With r²SCAN+rVV10, we obtain for a cubic BaSe(100)/cubic ZnS(100) stack a work of separation (WoS) of 0.712 J m⁻², a shortest nearest-neighbor distance across the interface of 2.41 Å and an interface dipole barrier of -1.61 eV. Calculations on a B1 KF(100)/cubic GaN(110) stack with r²SCAN+rVV10 yield a work of separation (WoS) of 0.533 J m⁻², a shortest nearest-neighbor distance across the interface of 1.91 Å and an interface dipole barrier of -2.68 eV. With r²SCAN+rVV10, we obtain for P63/mmc SrAgP(10-10) on F-43m GaAs(111)A, fit 3 a work of separation (WoS) of 0.998 J m⁻², a shortest nearest-neighbor distance across the interface of 2.37 Å and an interface dipole barrier of -0.957 eV. With a dielectric-dependent hybrid+SOC, we obtain for a La0.5Bi0.5Al0.75Sc0.25O3/BaxSr1−xTiO3 (x = 0.5) heterostructure on a (001) SrTiO3 substrate (remark: this method failed a lab check: barrier for electrons) a conduction band lineup (Ba0.5Sr0.5TiO3 measured from La0.5Bi0.5Al0.75Sc0.25O3) of -1.14 eV. Calculations on a vertical TeO2/MoS2 heterostructure of monolayers with HSE06 with r²SCAN's spin-orbit shift yield a calculated band gap Eg of MoS2 of 2.07 eV and a calculated band gap Eg of TeO2 of 3.67 eV. With r²SCAN+rVV10, we obtain for a tetragonal ZnP2(001)/hexagonal AlN(10-10) stack a work of separation (WoS) of 1.66 J m⁻², a shortest nearest-neighbor distance across the interface of 1.98 Å and an interface dipole barrier of 0.269 eV. Calculations on P-4m2 HgCdTe2(100) [zincblende (110)] on Pa-3 SrN2O6(110) with r²SCAN+rVV10 yield a work of separation (WoS) of 0.285 J m⁻², a shortest nearest-neighbor distance across the interface of 2.39 Å and an interface dipole barrier of -0.108 eV. Calculations on the interface between Ni(111) and polar orthorhombic hafnia-structured ZrO2(210) with r²SCAN+rVV10 with HSE06 band edges yield an electron barrier height of 2.10 eV. In experiments on Ni on ZrO2, the Schottky barrier for electrons is 3.2 eV (ALD film on (100) Si, internal photoemission). Calculations on B19 WIr in Pmma with r2SCAN meta-GGA yield a volume per atom of 15 Å³/atom. In the lab, it shows a volume of 14.78 Å³/atom (diffraction). Calculations on a cubic ZnTe(110)/cubic Cs2PbCl6(110) stack with r²SCAN+rVV10 yield a work of separation (WoS) of 0.477 J m⁻², a shortest nearest-neighbor distance across the interface of 2.21 Å and an interface dipole barrier of -1.01 eV. With r²SCAN+rVV10 with HSE06 band edges, we obtain for Pnma GeSe(001) on Pnma MoO3(100) a valence band lineup (GeSe measured from MoO3) of 3.10 eV and a conduction band lineup (GeSe measured from MoO3) of 1.23 eV. With r2SCAN meta-GGA, we obtain for a TiAl/InP(100) stack a γ_int of 0.0874 J m⁻². With a dielectric-dependent hybrid+SOC, we obtain for NaTaO3/AgSbO3 on SrTiO3(001) a valence band lineup (NaTaO3 measured from AgSbO3) of -0.993 eV, a calculated band gap Eg of NaTaO3 of 4.45 eV and a calculated band gap Eg of AgSbO3 of 0.999 eV. With r²SCAN+rVV10 with HSE06 band edges, we obtain for Fm-3m Li2O(111) on P63mc AlN(11-20) a valence band lineup (Li2O measured from AlN) of -0.852 eV and a conduction band lineup (Li2O measured from AlN) of 0.171 eV. Calculations on Hg0.4375Zn0.5625S0.4375Se0.5625/ZnS0.125Se0.875 on GaAs(110) with HSE06+SOC yield a conduction band lineup (ZnS0.125Se0.875 measured from Hg0.4375Zn0.5625S0.4375Se0.5625) of 0.840 eV, a valence band lineup (Hg0.4375Zn0.5625S0.4375Se0.5625 measured from ZnS0.125Se0.875) of 0.216 eV, a calculated band gap Eg of Hg0.4375Zn0.5625S0.4375Se0.5625 of 1.28 eV and a calculated band gap Eg of ZnS0.125Se0.875 of 2.34 eV. Calculations on a rhombohedral Bi2Se3(0001)/tetragonal Ba2ZnN2(001) stack with r²SCAN+rVV10 yield a work of separation (WoS) of 0.764 J m⁻², a shortest nearest-neighbor distance across the interface of 3.43 Å and an interface dipole barrier of 2.62 eV. With r²SCAN+rVV10, we obtain for a face-centered cubic Al(111)/hexagonal TlInS2(0001) stack a shortest nearest-neighbor distance across the interface of 2.89 Å and an interface dipole barrier of 0.483 eV. With r2SCAN meta-GGA, we obtain for the (0001) surface of CaHg3 in P63/mmc an E_surf of 0.5 J m⁻². Calculations on a tetragonal Nb3Si2(100)/monoclinic MgWO4(010) stack with r²SCAN+rVV10 (remark: this method failed a lab check: work of separation) yield a work of separation (WoS) of 1.61 J m⁻². Calculations on cesium zirconate in #63 with r2SCAN meta-GGA yield a volume per atom of 22 Å³/atom. Calculations on a 3C-Ag(110)/orthorhombic BiInO3(100) stack with r²SCAN+rVV10 (remark: this method failed a lab check: work of separation) yield a work of separation (WoS) of 0.967 J m⁻². Calculations on a hexagonal Co(0001)/tetragonal AgYTe2(101) stack with r²SCAN+rVV10 (remark: this method failed a lab check: work of separation) yield a work of separation (WoS) of 1.69 J m⁻². With r²SCAN+rVV10, we obtain for Pm-3n Nb3Sn(111) on Fm-3m Ca(111) a work of separation (WoS) of 1.98 J m⁻², a shortest nearest-neighbor distance across the interface of 3.00 Å and a ΔΦ (Nb3Sn relative to Ca) of 1.08 eV. With a learned potential, on a structure that it relaxed and DFT didn't, we obtain for Sc3MgN in #221 (partner: Mg(0001), face: (1 0 0)) an interfacial work of adhesion to (0001)-oriented magnesium, with both relaxation and energies from an ML potential rather than DFT of 1.38 J m⁻² and a wetting ratio Wad/2γ with Mg(0001) (ML potential at its own optimized geometry, not DFT-optimized) of 1.07.